First-principles data

compound; space group; functional; remark; heat of formation [eV/atom]; experimental value
orthorhombic Al2Ga3InP6; C222, orthorhombic; vdW-DF3-opt1; doubtful: it includes the strain energy of another functional's geometry; -0.44; -
orthorhombic RhSrZn; Imma, orthorhombic; r2SCAN; -; -0.35; -
monoclinic Ir2Ni2V; C2/m, monoclinic; RPA@r2SCAN; -; -0.24; -
Cs2TaOF5; I4mm; r2SCAN+D3(BJ)-ATM; -; -3.34; -
CaYCuSe3; Cmcm; PBEsol; -; -1.53; -
orthorhombic MoNi2Ru; Pmm2, orthorhombic; BLYP; doubtful: it includes the strain energy of another functional's geometry; 0.03; -
rhombohedral CdHg3S2Te2; R3m, rhombohedral; PET-MAD-S 1.6 (machine-learned potential); -; -0.27; -
hexagonal AgIrMg4Sn2; P-6m2, hexagonal; LAK; doubtful: it includes the strain energy of another functional's geometry; -0.18; -
orthorhombic SSeTe2Zn4; Pmm2, orthorhombic; r2SCAN; -; -0.38; -
ScAlBi2O6; Cm; LDA; -; -2.38; -
orthorhombic AuSn; Cmcm, orthorhombic; MACE-MPA-0 (machine-learned potential); doubtful: it relaxed to a cell whose proportions differ from the given one's by over 8%; -0.17; AuSn (P63/mmc): formation enthalpy = -30.51 kJ/mol (273 K, liquid-metal solution calorimetry)
NaAlBiH; P63mc; HSE06; -; -0.23; -